Computed values

Within DFT (PBEsol), monoclinic Cd2SrTe4Y [#10] is found to have a cell volume per atom of 31 Å³/atom.
Within DFT (PBEsol), trigonal CuNi [#156] (under 2 GPa) is found to have a cell volume per atom of 11 Å³/atom.
Within HSE06+D3, monoclinic CCl3F3Si [#12] (under 1 GPa) is found to have a cell volume per atom of 20 Å³/atom. In the lab, CCl3F3Si (C2/m) at ambient pressure shows a volume of 21.24 Å³/atom (diffraction).
hexagonal AlFe3U2 [#194] was studied in DFT (PBEsol) (remark: doubtful), where its cell volume per atom equals 14 Å³/atom.
Ti3Rh2Cu2Al [Pmm2] (+0.8% biaxial strain in the (001) plane) was studied in DFT (PBEsol), where its cell volume per atom equals 14 Å³/atom.
cubic F6Hg2Mn2O [#227] was studied in PBE+U, where its cell volume per atom equals 15 Å³/atom.
monoclinic InO8Ta2Y [#3] was studied in r2SCAN meta-GGA, where its cell volume per atom equals 12 Å³/atom.
Within PET-OMAD-S+D3(BJ) (machine-learned potential), C3H6N2S [P21/c] (at 1 GPa) is found to have a cell volume per atom of 8 Å³/atom. Experimentally, C3H6N2S (P21/c) at ambient pressure has a volume of 9.55 Å³/atom (120 K, diffraction).
Within SevenNet-0 (machine-learned potential), tetragonal O5Ti4 [#87] (-2% (001) biaxial strain) is found to have a cell volume per atom of 10 Å³/atom.
tetragonal MgPt4Zn3 [#139] was studied in SOGGA, where its cell volume per atom equals 14 Å³/atom.
rhombohedral GeMg2S6Sn [#146] was studied in rev-vdW-DF2, where its cell volume per atom equals 20 Å³/atom.
Within r2SCAN meta-GGA, cubic LaMg2Nd [#225] (remark: not the ground state) is found to have a cell volume per atom of 32 Å³/atom.
Within r2SCAN meta-GGA, orthorhombic HfScTi5Y [#38] is found to have a cell volume per atom of 20 Å³/atom.
Within optPBE-vdW, rhombohedral Sc2Se2Te [#160] is found to have a cell volume per atom of 27 Å³/atom.
tetragonal LuNiPt2 [#123] was studied in MS2, where its cell volume per atom equals 15 Å³/atom.
orthorhombic AlFe14Pb [#65] was studied in r2SCAN meta-GGA, where its cell volume per atom equals 13 Å³/atom.
IrCu6 [R-3m] (-1% uniaxial strain along [0001]) was studied in PET-MAD-S 1.6 (machine-learned potential), where its cell volume per atom equals 12 Å³/atom.
Within HSE06 hybrid DFT, tetragonal FeGa4Ge2Sc2 [#139] is found to have a cell volume per atom of 17 Å³/atom.
dhcp Al [#194] was studied in PET-MAD-S 1.6 (machine-learned potential), where its cell volume per atom equals 16 Å³/atom. As measured, Al (Fm-3m) has a volume of 16.41 Å³/atom (diffraction).
Within r2SCAN meta-GGA, ZrAl3-type MnPd3 (-3% (001) biaxial strain) is found to have a cell volume per atom of 15 Å³/atom. Experiment gives unstrained MnPd3 (I4/mmm) a volume of 14.83 Å³/atom (diffraction).
hexagonal Ag2O4PbSn [#187] was studied in MACE-MPA-0 (machine-learned potential), where its cell volume per atom equals 18 Å³/atom.
Within PET-OMAD-S (machine-learned potential), rhombohedral C3Mo2V2 [#160] (under 12 GPa) is found to have a cell volume per atom of 10 Å³/atom.
tetragonal ClCuLaO7Sb2 [#123] (under 3 GPa) was studied in SevenNet-l3i5 (machine-learned potential), where its cell volume per atom equals 15 Å³/atom.
cubic Ag3AsO4 [#218] was studied in SevenNet-0 (machine-learned potential), where its cell volume per atom equals 15 Å³/atom. In the lab, Ag3AsO4 (P-43n) shows a volume of 14.31 Å³/atom (diffraction).
monoclinic C2Sc2Ta [#15] (-3% (001) biaxial strain) was studied in PET-MAD-S 1.6 (machine-learned potential), where its cell volume per atom equals 14 Å³/atom.
Within HSE06 hybrid DFT, Cs2KYBr6 [Fm-3m] (+1.2% biaxial strain in the (001) plane) is found to have a cell volume per atom of 43 Å³/atom.
Within MACE-MPA-0 (machine-learned potential), Al5PAs4 [Imm2] is found to have a cell volume per atom of 23 Å³/atom.
Within optB88-vdW, tetragonal Al3CuRh2 [#123] is found to have a cell volume per atom of 14 Å³/atom.
Within r2SCAN meta-GGA, tetragonal Au2CuSnTe4 [#121] is found to have a cell volume per atom of 30 Å³/atom.
Within SCAN+rVV10, orthorhombic Ag2SiTe3 [#44] (uniaxially strained by -1.5% along [100]) is found to have a cell volume per atom of 29 Å³/atom.
cubic Be3MgPo4 [#215] was studied in BEEF-vdW, where its cell volume per atom equals 29 Å³/atom.
Rn [Fm-3m] (started as fcc) was studied in HSE06+D3, where its cell volume per atom equals 77 Å³/atom.